Hf4CN3 in R-3m, rhombohedral, uniaxial strain ∥ [0001]: +2% / DFT-PBEsol / density of states N(E) averaged over approximately E_F ± 0.2 eV: 0.271 states/eV per atom / ΔE vs. the undeformed cell: 5.355 meV/atom / σ (uniaxial, tension positive): 7.517 GPa
CdSnO2 in P4/nmm, at 6 GPa / PW91 / density of states N(E) averaged over approximately E_F ± 0.2 eV: 0.181 states/eV per atom
HfNbN2 in P-6m2, hexagonal, uniaxial strain ∥ [11-20]: +1% / DFT-PBE / density of states N(E) averaged over approximately E_F ± 0.2 eV: 0.361 states/eV per atom / average Fermi velocity: 4.463 10⁵ m/s / ΔE vs. the undeformed cell: 1.457 meV/atom / σ (uniaxial, tension positive): 4.309 GPa
MgW in Cmmm, -2% biaxial strain in the (010) plane / DFT-PBEsol / density of states N(E) averaged over approximately E_F ± 0.2 eV: 0.539 states/eV per atom / average in-plane stress (σ_xx + σ_yy)/2 (tensile > 0): -5.729 GPa
HfZrN2 in P-6m2, +1% uniaxial strain along [1-100] / DFT-PBE / density of states N(E) averaged over approximately E_F ± 0.2 eV: 0.267 states/eV per atom / ΔE vs. the undeformed cell: 1.492 meV/atom / σ (uniaxial, tension positive): 4.233 GPa
Ta3Si5 in P4/mmm, tetragonal, at 5 GPa / PW91 / density of states N(E) averaged over approximately E_F ± 0.2 eV: 0.755 states/eV per atom
MoFeCuIn in P4mm, tetragonal / DFT-PBEsol / density of states N(E) averaged over approximately E_F ± 0.2 eV: 0.799 states/eV per atom / average Fermi velocity: 2.940 10⁵ m/s / spin polarization near the Fermi level: -10.41 % / highest spin moment of any atom: 2.156 μB
TiNbCN in R3m, rhombohedral, [1-100], [0001] shear strain component = +2.25% / LAK / density of states N(E) averaged over approximately E_F ± 0.2 eV: 0.337 states/eV per atom
AlP in P63/mmc, at 2 GPa, started as P63/mmc / DFT (LDA) (remark: doubtful) / density of states N(E) averaged over approximately E_F ± 0.2 eV: 0.156 states/eV per atom
MoCrSe6 in Pm, monoclinic, at 3 GPa / DFT (r2SCAN) / density of states N(E) averaged over approximately E_F ± 0.2 eV: 0.273 states/eV per atom
ordered In0.75Ga0.25P in I-42m, tetragonal / vdW-DF-cx / density of states N(E) averaged over approximately E_F ± 0.2 eV: 0.374 states/eV per atom
In5N2P3 in Cm, monoclinic, biaxial ε_∥ = -3%, (11-20) plane / BLYP / density of states N(E) averaged over approximately E_F ± 0.2 eV: 0.068 states/eV per atom
γ′-Ni3Ga / revPBE / density of states N(E) averaged over approximately E_F ± 0.2 eV: 0.950 states/eV per atom / average Fermi velocity: 2.328 10⁵ m/s / spin polarization near the Fermi level: -34.44 % / highest spin moment of any atom: 0.231 μB
TaMoSe2Te2 in P3m1 / WC / density of states N(E) averaged over approximately E_F ± 0.2 eV: 0.515 states/eV per atom
AuO2 in Fmmm, started as Fmmm (form 1) / rev-vdW-DF2 / density of states N(E) averaged over approximately E_F ± 0.2 eV: 0.798 states/eV per atom / average Fermi velocity: 2.386 10⁵ m/s
TiSSe, sheet / DFT-PBE (remark: doubtful) / density of states N(E) averaged over approximately E_F ± 0.2 eV: 0.216 states/eV per atom
La2FeNiGa4 in Amm2, +3.6% biaxial strain in the (001) plane, other dimensions held / vdW-DF-C09 / density of states N(E) averaged over approximately E_F ± 0.2 eV: 0.783 states/eV per atom / spin polarization near the Fermi level: -6.51 % / highest spin moment of any atom: 2.129 μB
Ti2MnRh in P4/mmm, tetragonal / DFT-PBE (remark: doubtful) / density of states N(E) averaged over approximately E_F ± 0.2 eV: 0.251 states/eV per atom
PbSiGe in Cm, monoclinic, using the SnSiGe cell parameters / DFT-PBE / density of states N(E) averaged over approximately E_F ± 0.2 eV: 0.091 states/eV per atom
HfSnS2Te2, sheet, uniaxial strain ε_yy = -1.5%, y in-plane and ⊥ shortest lattice vector / DFT-PBE / density of states N(E) averaged over approximately E_F ± 0.2 eV: 0.252 states/eV per atom
bismuth iron oxide in R3c, rhombohedral, using the BiNiO3 cell parameters / DFT-PBE / density of states N(E) averaged over approximately E_F ± 0.2 eV: 0.629 states/eV per atom / spin polarization near the Fermi level: -58.03 % / highest spin moment of any atom: 2.933 μB [experiment: unstrained BiFeO3 (R3c): ordered moment = 3.8 μB (for Fe, approximate)]
CoAgCu4 in Pm / DFT (LDA) / density of states N(E) averaged over approximately E_F ± 0.2 eV: 0.598 states/eV per atom / spin polarization near the Fermi level: -50.00 % / highest spin moment of any atom: 1.306 μB
BaSb2 in P21/m, monoclinic, uniaxial strain ∥ [001]: +2.4% / DFT-PBE (remark: doubtful) / density of states N(E) averaged over approximately E_F ± 0.2 eV: 0.134 states/eV per atom
bcc nickel, at 4.5 GPa / DFT (r2SCAN) / density of states N(E) averaged over approximately E_F ± 0.2 eV: 1.146 states/eV per atom / average Fermi velocity: 3.780 10⁵ m/s / spin polarization near the Fermi level: -72.77 % / highest spin moment of any atom: 0.701 μB / H − H_hcp: 76.48 meV/atom [experiment: Ni (Fm-3m) at ambient pressure: ordered moment = 0.6 μB (for Ni, reduced to saturation at 0 K)]